DFT results

When trigonal RbLiGeF6 (P312, no. 149) (+2.4% [0001]/[1-100] shear strain) is calculated with PET-MAD-S 1.6 (machine-learned potential), the energy relative to the unstrained cell is 0.451 meV/atom and the shear stress is 0.391 GPa.

We ran PBEsol on SiSn (P63mc) (at 2 GPa) and found that its change in volume is -2.964 %.

When tetragonal NiPt4Al5 (P4/mmm, no. 123) is calculated with PBEsol (remark: without LO-TO splitting), the top optical phonon is 372 cm-1.

When Al3AsSb2 (P63mc) is calculated with PBEsol, the volume is 27.0 Å³/atom.

We ran Stillinger-Weber (force field) on rhombohedral HgZn5S4Te2 (R3, no. 146) (+1.5% [11-20]/[0001] shear strain) and found that its lowest optical phonon at the zone centre (negative if imaginary) is 72.73 cm⁻¹.

We ran r²SCAN on tetragonal CaRh2GaSi (I4mm, no. 107) (at 5 gigapascals) and found that its volume is 16.7 Å³/atom.

We ran HSE06 on ZnHg2Te3 (I-4m2) and found that its theoretical smallest direct gap is 0.546 eV.

We ran r²SCAN on orthorhombic Hg4MgSe2Te3 (Imm2, no. 44) (remark: without LO-TO splitting) and found that its top optical phonon is 265 cm-1.

We ran r²SCAN on trigonal Mg2LaAs2 (P-3m1, no. 164) and found that its volume is 24.1 Å³/atom.

We ran r²SCAN on rhombohedral La2GaSe (R-3m, no. 166) and found that its resistivity times mean free path, ρλ (along c) is 46.75 10⁻¹⁶ Ω m².

We ran LDA on cubic BaSrCuAg (F-43m, no. 216) and found that its energy of formation is -0.05 eV/atom.

We ran r²SCAN on tetragonal CaAuAlSi2 (I-4m2, no. 119) and found that its density is 5.700 g/cm³, its mean distance to the nearest neighbour is 2.599 Å, its lattice constant a is 4.269 Å, its lattice constant c is 10.24 Å and its mean distance from the Au site to its 4 nearest neighbours is 2.550 Å.

We ran HISS on tetragonal Sc2S (P4/nmm, no. 129) and found that its volume is 20.2 Å³/atom.

We ran HSE03 on tetragonal CrN (I4/mmm, no. 139) and found that its volume is 8.9 Å³/atom. Experimentally, CrN (Fm-3m) has a volume of 8.92 Å³/atom (diffraction).

We ran r²SCAN on orthorhombic Ga2Al2P3Sb (Amm2, no. 38) and found that its energy of formation is -0.47 eV/atom.

When TaZrMo4 (F-43m) (on the lattice of HfZrMo4) is calculated with MACE-MPA-0 (machine-learned potential), the lowest optical phonon at the zone centre (negative if imaginary) is 101.0 cm⁻¹.